At the DFT (LDA) level, Al<sub>2</sub>AsP (P3m1) shows a mean atomic volume of 21 Å3/atom.
According to rev-vdW-DF2, LuGe<sub>2</sub> (Cmmm) (+2% biaxial strain in (100), no Poisson relaxation) has a mean density of states in a window of roughly ±0.2 eV centred on E<sub>F</sub> of 0.396 states/eV per atom, an energy relative to the unstrained structure of 7.237 meV/atom and an average of the two in-plane principal stresses (tension taken as positive) of 2.988 GPa.
According to MACE-MPA-0 (machine-learned potential), Na3NbO8 (I-42m) (remark: without LO-TO splitting) has a top zone-centre optical mode of 854 cm^-1.
According to r2SCANh, rutile CoF<sub>2</sub> has a calculated band-gap energy of 3.7 eV.
At the MACE-MPA-0 (machine-learned potential) level, Ti<sub>6</sub>IrAu (Pm-3) shows a mean atomic volume of 16 Å3/atom.
According to PET-OMat-S (machine-learned potential), In8N5P3 (P3m1) (remark: without LO-TO splitting) has a top zone-centre optical mode of 510 cm^-1.
According to SevenNet-l3i5 (machine-learned potential), PdPtGaAl (P4mm) (remark: doubtful: it relaxed to a cell whose proportions differ from the given one's by over 8%; without LO-TO splitting) has a top zone-centre optical mode of 291 cm^-1.
At the HSE06@PBE level, YGaN2 (P3m1) shows a calculated minimum direct band gap of 2.248 eV.
According to PBE+D3(BJ), TaNbS<sub>2</sub>Te<sub>2</sub> (P-6m2) ((0001) in-plane biaxial strain of +1.5%) has a (0001) out-of-plane strain of -0.927 %.
At the PET-OMAD-S (machine-learned potential) level, VHfTaC3 (P3m1) (+0.5% biaxial strain in the (0001) plane) shows a mean atomic volume of 11 Å3/atom.
According to r2SCAN+rVV10, 1T-PtTe<sub>2</sub> has a min. optical phonon freq. at Γ (imag. as negative) of 106.1 cm^-1.
According to revPBE, L11 PtCu (R-3m) (remark: doubtful: it includes the strain energy of another functional's geometry) has an E − E(P3m1) of -57.95 meV/atom.
At the PET-OMat-S (machine-learned potential) level, cubic BaZrO<sub>3</sub> (+0.5% [111] uniaxial strain) shows an energy relative to the unstrained structure of 0.268 meV/atom and a σ (uniaxial, tension positive) of 1.095 GPa.
At the DFT (PBE) level, LaYOsMg (F-43m) shows a mean density of states in a window of roughly ±0.2 eV centred on E<sub>F</sub> of 0.743 states/eV per atom, a mean magnitude of the group velocity on the Fermi surface of 4.220 10⁵ m/s, a VRH shear modulus G of 18.11 GPa, a VRH Young's modulus of 50.23 GPa, a C<sub>11</sub> of 104.1 GPa and a C<sub>12</sub> of 58.99 GPa.
According to revPBE+D3(BJ), rocksalt LaAs (Fm-3m) (+1% strain along [111], no Poisson relaxation) (remark: doubtful) has a mean density of states in a window of roughly ±0.2 eV centred on E<sub>F</sub> of 0.112 states/eV per atom.
At the DFT (LDA) level, PbSnSTe (Pmm2) ((001) in-plane biaxial strain of -1%) shows a calculated band-gap energy of 0.0 eV.
At the DFT (PBE) level, polar orthorhombic ZrO<sub>2</sub> (-1.6% [001] uniaxial strain) (remark: without LO-TO splitting) shows a top zone-centre optical mode of 700 cm^-1. Experimentally, unstrained ZrO2 (monoclinic, P21/c) has a highest zone-centre phonon of 753 cm⁻¹ (powder, Raman spectroscopy).
At the DFT (r2SCAN) level, Sc<sub>2</sub>CS (P3m1) shows an electron band mass of 1.19 m₀.
At the PET-OMat-S (machine-learned potential) level, Cs<sub>2</sub>RbBiF<sub>6</sub> (Fm-3m) ((001) in-plane biaxial strain of +0.8%) shows an energy relative to the unstrained structure of 0.592 meV/atom and an average of the two in-plane principal stresses (tension taken as positive) of 0.469 GPa.
According to DFT (r2SCAN), BaPbTiO4 (I4mm) has a mean atomic volume of 15 Å3/atom.
According to PBE+D3(BJ), In<sub>4</sub>Te<sub>2</sub>SeS (Pm) has a bulk modulus B<sub>0</sub> of 25 GPa.
According to DFT (PBEsol), Ba<sub>2</sub>CaWS<sub>6</sub> (I4/m) has a volumetric mass density of 4.747 g/cm^3, an average nearest-neighbour interatomic distance of 2.551 Å, a length of lattice vector a of 6.868 Å, a c-axis length of 10.25 Å and a S-site bond distance averaged over the first neighbor shell of 2.371 Å.
According to DFT (PBE), Ge<sub>2</sub>BiSbTeSe<sub>4</sub> (Cm) ((100) in-plane biaxial strain of -1.2%) has a mean atomic volume of 29 Å3/atom.
At the PET-MAD-S 1.6 (machine-learned potential) level, LiGaAsCl (I2<sub>1</sub>2<sub>1</sub>2<sub>1</sub>) (6 GPa) shows a mean atomic volume of 20 Å3/atom.